DFT results

orthorhombic iron tetraboride, external pressure of 7.5 GPa | DFT-r2SCAN | calculated band-gap energy: 0.00 eV; vs experiment: FeB4 (Pnnm) at ambient pressure: band gap 0 eV (a metal, no gap)